| Crystal | Space group | Case | experiment | Theory | Remark | Result |
|---|---|---|---|---|---|---|
| body-centered tetragonal indium | - | - | - | r2SCAN | - | DOS within ~0.4 eV of EF 0.425 states/eV per atom |
| orthorhombic SnHfSe4 | Imma, #74 | - | - | PBE | - | DOS within ~0.4 eV of EF 0.255 states/eV per atom |
| cubic NiCu7 | Fm-3m, #225 | neutral V_Cu center (next to 12 Cu), supercell of 32 atoms | - | PBEsol | - | DOS within ~0.4 eV of EF 0.388 states/eV per atom |
| monoclinic W3MoTe8 | Pm, #6 | Br_Te center (site 7 of 8), doped with 12.5% bromine | - | r²SCAN+rVV10 | - | DOS within ~0.4 eV of EF 0.247 states/eV per atom |
| trigonal Al10MoW | P312, #149 | - | - | PBE | - | DOS within ~0.4 eV of EF 0.194 states/eV per atom |
| monoclinic TaHf3S3Se5 | Pm, #6 | - | - | PBE+D3(BJ) | doubtful | DOS within ~0.4 eV of EF 0.254 states/eV per atom |
| CaF2-type nickel disilicide | - | - | - | r2SCAN | - | DOS within ~0.4 eV of EF 0.268 states/eV per atom |
| hexagonal silicon carbide | P63/mmc, #194 | - | - | revPBE | - | DOS within ~0.4 eV of EF 0.100 states/eV per atom |
| L11 PtCu | R-3m | neutral Pt vacancy, 32-atom cell | - | r2SCAN | - | DOS within ~0.4 eV of EF 0.498 states/eV per atom |
| trigonal ReW2O9 | P-3m1, #164 | Ta_W center, doped with 16.7% tantalum | - | PBE | doubtful | DOS within ~0.4 eV of EF 0.124 states/eV per atom |
| C15 Al2Ca | - | neutral N_i center, supercell of 24 atoms | - | LAK | - | DOS within ~0.4 eV of EF 0.404 states/eV per atom |
| trigonal Ge2SbGaTe5 | P3m1, #156 | neutral V_Te center (next to 3 Ga and 3 Ge), supercell of 36 atoms | - | rev-vdW-DF2 | - | DOS within ~0.4 eV of EF 0.299 states/eV per atom |
| monoclinic NiCo2IrSi4 | Pm, #6 | - | - | r2SCAN | - | DOS within ~0.4 eV of EF 0.336 states/eV per atom |
| orthorhombic ruthenium | Cmcm, #63 | - | Ru (P63/mmc): product of resistivity and mean free path = 5.06 10⁻¹⁶ Ω m² (film, by Fuchs' model, Fuchs-Sondheimer fit of resistivity against thickness) | PBE | - | DOS within ~0.4 eV of EF 0.855 states/eV per atom; isotropically averaged Drude plasma energy 8.618 eV; bulk resistivity × MFP, directional mean 4.700 10⁻¹⁶ Ω m² |
| cubic Ta4NaRbO12 | F-43m, #216 | - | - | PBEsol | - | DOS within ~0.4 eV of EF 0.547 states/eV per atom |
| cubic ReW3 | Pm-3n, #223 | - | - | rSCAN | doubtful | DOS within ~0.4 eV of EF 0.678 states/eV per atom |